compound, space group, theory, volume [Å³ per atom], lab value
yttrium palladium arsenide (YPdAs2), "I4/mmm, #139", r2SCAN, 19.7, -
ZrMo, P4/nmm, r2SCAN, 19.0, -
NSbTi2V, "Cmcm, #63", r2SCAN, 14.6, -
yttrium iridium indium carbide (Y2IrInC), "P4/mmm, #123", r2SCAN, 20.0, -
LiNbO3 (LN), "C2/m, #12", r2SCAN, 12.1, "LiNbO3 (R3c): volume = 10.62 Å³/atom (293 K, diffraction)"
Al2C, P-3m1, r2SCAN, 12.2, -
Mn5Ga3, Cmmm, r2SCAN, 14.2, -
erbium tin germanide (ErSnGe), "Cmcm, #63", r2SCAN, 23.1, -
ordered In1.5Ga4.5Sn, "Immm, #71", r2SCAN, 21.8, -
silver technetium fluoride (Ag2TcF8), "C2/m, #12", r2SCAN+rVV10, 13.9, -
Sn2Se3S, P-1, r2SCAN+rVV10, 26.0, -
C2GePV4, "P-6m2, #187", r2SCAN, 11.4, -
V-Pd-Ag compound VPd6Ag5, "Cmmm, #65", r2SCAN, 15.8, -
calcium nickel silicide (CaNi5Si3), "Cmcm, #63", r2SCAN, 13.6, -
BaIr2Zn2, I4/mmm, r2SCAN, 20.1, -
BaSrLuBiO6, Pc, r2SCAN, 15.0, -
Ag-Au-Zn compound Ag3AuZn6, "P21/m, #11", r2SCAN, 15.3, -
Rh2ZnGa, P4/mmm, r2SCAN, 13.3, -
CsCl-type dysprosium monoantimonide, -, r2SCAN+rVV10, 26.7, DySb (Fm-3m): volume = 29.12 Å³/atom (diffraction)
C14H14ClN3O2, "P21, #4", r2SCAN+rVV10, 9.6, -
palladium vanadium telluride (Pd3VTe4), "R3m, #160", r2SCAN+rVV10, 26.5, -
C6H12PN3, "R3m, #160", r2SCAN+rVV10, 7.9, "volume = 8.23 Å³/atom (100 K, diffraction)"
Zr-Co-Al-Sn compound Zr3CoAl3Sn2, "P-62m, #189", r2SCAN, 18.9, -
strontium rhodium antimonide (Sr2Rh2Sb), "C2/c, #15", r2SCAN, 24.3, -